tantala (Ta₂O₅) (space group Cmmm) (+1.8% [100]/[010] shear strain) was studied in HSE06+BSE, where its ground-state direct-exciton binding energy equals 0.458 eV and its refractive index at λ = 589 nm from the Bethe–Salpeter equation equals 2.333. Measurements on unstrained Ta2O5 (phase not stated) find a refractive index of 2.27 (at 488 nm).
Within HSE06+BSE, ordered Si₀.₇₅Ge₀.₂₅O₂ (space group P4̄) is found to have a ground-state direct-exciton binding energy of 1.782 eV, a spectral position of the lowest-energy bright exciton of 5.413 eV and a refractive index at λ = 589 nm from the Bethe–Salpeter equation of 1.588.
Within HSE06+BSE, magnesium orthogermanate (Mg₂GeO₄) (space group P3̄m1) is found to have a ground-state direct-exciton binding energy of 0.695 eV and a refractive index at λ = 589 nm from the Bethe–Salpeter equation of 1.818. Experimentally, Mg2GeO4 (Fd-3m) has a refractive index of 1.769 (powder, at 589 nm, grain immersion in white light).
hexagonal lanthana (space group P3̄m1) (+1% strain applied along the [11̄00] axis) was studied in HSE06+BSE (remark: doubtful), where its ground-state direct-exciton binding energy equals 0.490 eV and its refractive index at λ = 589 nm from the Bethe–Salpeter equation equals 2.208. In the lab, unstrained La2O3 (P-3m1) shows a refractive index of 1.89 (at 2000 nm).
Within HSE06+BSE, copper(I) dicyanamide (CuC₂N₃) (space group Cmcm) (biaxially strained by -2% in the (001) plane) is found to have a ground-state direct-exciton binding energy of 0.707 eV, a spectral position of the lowest-energy bright exciton of 3.248 eV and a refractive index at λ = 589 nm from the Bethe–Salpeter equation of 2.296.
Within HSE06+BSE, scandium tantalate (ScTaO₄) (space group C2/c) (biaxially strained by -3.6% in the (001) plane) is found to have a ground-state direct-exciton binding energy of 0.480 eV, a spectral position of the lowest-energy bright exciton of 5.129 eV and a refractive index at λ = 589 nm from the Bethe–Salpeter equation of 2.309.
Within HSE06+BSE, Ba₃NbO₈Ta (space group R3m) is found to have a ground-state direct-exciton binding energy of 1.174 eV, a spectral position of the lowest-energy bright exciton of 5.069 eV and a refractive index at λ = 589 nm from the Bethe–Salpeter equation of 1.984.
Within HSE06+BSE, silicon dioxide (SiO₂) (space group C2) (-1.5% strain applied along the [100] axis) is found to have a ground-state direct-exciton binding energy of 1.605 eV and a refractive index at λ = 589 nm from the Bethe–Salpeter equation of 1.496. In experiments on unstrained SiO2 (amorphous, fused quartz), the refractive index is 1.46 (visible). In experiments on unstrained SiO2 (α-quartz, P3121), the exciton binding energy is 0.6 eV (single crystal, approximate, absorption edge minus first exciton peak).